{"compound": "Sn5Te6", "space_group": "#12", "method": "DFT (r2SCAN)", "bulk modulus [GPa]": 34}
{"compound": "NbScO4", "space_group": "#65", "method": "DFT (r2SCAN)", "bulk modulus [GPa]": 203}
{"compound": "Al6Sr4O12S", "space_group": "#217", "method": "DFT (r2SCAN)", "bulk modulus [GPa]": 89}
{"compound": "OsB", "space_group": "#187", "method": "DFT (r2SCAN)", "bulk modulus [GPa]": 374, "experiment": "bulk modulus 431 GPa (powder)"}
{"compound": "SnPbS2", "space_group": "#11", "method": "r2SCAN+rVV10", "bulk modulus [GPa]": 35}
{"compound": "Ge5Te6", "space_group": "#15", "method": "DFT (r2SCAN)", "bulk modulus [GPa]": 19}
{"compound": "CuLuAsO", "space_group": "#129", "method": "DFT (r2SCAN)", "bulk modulus [GPa]": 92}
{"compound": "TiDyO3Cl", "space_group": "#12", "method": "r2SCAN+rVV10", "bulk modulus [GPa]": 108}